First-principles data

* TaWMo2 intermetallic, (010) film, roughly 9 angstroms thick, using the ordered phase's crystallographic axes, outermost molybdenum atoms replaced by titanium: HISS+SOC E_vac − EF 4.89 eV
* Cd3Mg3SSe5 (Cm, No. 8), Al_Cd (site 2 of 3), substitution level 1/9: DFT-r2SCAN a-axis lattice constant 15.56 Å, b lattice parameter 4.257 Å, cell length c 10.07 Å, mean distance between the dopant and its 4 nearest neighbours 2.429 Å, relative change in volume per atom -0.364 %
* copper mercury indium selenide CuHg2InSe4 (Cm, No. 8), neutral V_Cu, 32-atom supercell, referenced to the pure elements: DFT-HSE06 (remark: doubtful: it includes the strain energy of another functional's geometry) E_f 1.29 eV
* niobium molybdenum tin sulfide NbMoSn2S8 (Pmm2, No. 25), neutral Nb_Sn (site 2 of 2), 24-atom host supercell: r2SCAN+rVV10 average outward movement of the atoms coordinating the defect site -0.114 Å, maximum host-atom displacement 0.174 Å
* Mo2WSTeSe4 (Cm, No. 8): r2SCAN+rVV10 reciprocal of the direction-averaged inverse hole effective mass 0.943 m₀, mixing energy relative to WMo2SSe5 and WMo2STe5 in the Cm structure 7.825 meV per atom
* ordered Si0.5Ge0.5 (P-6m2, No. 187): optB88-vdW calculated maximum bandgap in the neighbourhood of the Fermi energy 0.291 eV, calculated energy gap between occupied and unoccupied states 0.291 eV [expt.: Si0.5Ge0.5 (alloy, amorphous): optical gap 1.45 eV (film, hydrogenated a-Si,Ge:H, about 50 at.% Ge, glow discharge, Tauc plot)]
* zircon-type ScVO4 (I41/amd), Ca substituting for V, 1 in 8: DFT-HSE06 calculated maximum bandgap in the neighbourhood of the Fermi energy 2.351 eV, calculated energy gap between occupied and unoccupied states 2.351 eV, total spin magnetic moment of the cell 3 μ_B, highest spin moment of any atom 0.858 μ_B [expt.: undoped ScVO4 (I41/amd): optical gap 3.49 eV (77 K, lowest band of the luminescence excitation spectrum)]
* titanium tantalum germanide Ti2TaGe6 (C222, No. 21), (001) face, 6.7 Å slab: HISS E_vac − EF 4.41 eV
* titanium ruthenium silicide TiRu4Si3 (Pmmm, No. 47): MACE-MPA-0 (machine-learned potential) incompressibility 288 GPa
* benitoite-type BaSi4O9, Se_O (3-fold site), substitution level 1/18: DSH calculated maximum bandgap in the neighbourhood of the Fermi energy 6.490 eV, calculated energy gap between occupied and unoccupied states 6.490 eV
* Nb3WMo6 intermetallic (P21/m, No. 11), (010) face, 6.7 Å slab: DFT-PBEsol surface energy per unit area 3.14 J/m^2
* strontium zirconium oxide Sr4Zr4O11 (P1, No. 1), neutral V_Zr (site 3 of 4), 38-atom host supercell: DFT-HSE06 calculated maximum bandgap in the neighbourhood of the Fermi energy 5.280 eV, calculated energy gap between occupied and unoccupied states 5.280 eV